First-principles data

Within PBE+U, Ni₂Ag₂O₃ [P2₁2₁2₁, No. 19] is found to have a formation energy of -0.62 eV/atom.
MoWO₆ [Pmm2, No. 25] was studied in PET-MAD-S 1.6 (machine-learned potential), where its volume equals 14.1 Å³/atom.
Within DFT (PBEsol), wurtzite boron phosphide [P6₃mc, No. 186] is found to have a volume of 11.6 Å³/atom. In the lab, BP (F-43m) shows a volume of 11.68 Å³/atom (diffraction).
Fe2PtNi [Pmmm] (on the lattice of Ru2PtNi) was studied in DFT (PBEsol), where its density of states within about 0.2 eV of the Fermi level equals 0.682 states/eV per atom, its mean Fermi velocity equals 4.054 10⁵ m/s, its spin polarisation near the Fermi level equals -49.96 % and its largest spin moment on one atom equals 2.800 μB.
Ni₃Co₄Fe [P4̄m2, No. 115] was studied in MEAM (force field), where its volume equals 11.2 Å³/atom.
NiPdPtCo [Pm, No. 6] (biaxial ε_∥ = +1%, (001) plane) was studied in DFT (PBEsol), where its lattice constant a equals 5.374 Å, its lattice constant b equals 2.686 Å, its lattice constant c equals 7.615 Å, its density equals 13.53 g/cm³, its mean distance to the nearest neighbour equals 2.588 Å and its shortest distance from Ni to its first shell of neighbours equals 2.580 Å.
Mg3ZnO4 [I4/mmm] was studied in DFT (PBE), where its volume equals 9.7 Å³/atom.
cubic perovskite cesium lead bromide (uniaxial strain ∥ [110]: +2%, transverse dimensions constant) was studied in CHGNet 0.3.0 (machine-learned potential), where its lowest optical phonon at the zone centre (negative if imaginary) equals -28.05 cm⁻¹.
Pt₆MgCaO₈ [Pm3̄, No. 200] (biaxial ε_∥ = +1%, (110) plane) was studied in DFT (PBE), where its density equals 11.41 g/cm³, its mean distance to the nearest neighbour equals 2.108 Å, its shortest distance from Ca to its first shell of neighbours equals 2.571 Å, its longest distance from Ca to its first shell of neighbours equals 2.712 Å and its strain normal to the (110) plane equals -1.388 %.
Within rSCAN, AlYN₂ [C2, No. 5] is found to have a calculated smallest direct gap of 2.708 eV.
BaInBO3F2 [P-62c] was studied in r2SCAN meta-GGA (remark: doubtful), where its hole mass (harmonic mean over directions) equals 2.971 m_e.
Within SevenNet-l3i5 (machine-learned potential), Zr2N2S [Immm] is found to have a formation energy of -1.62 eV/atom.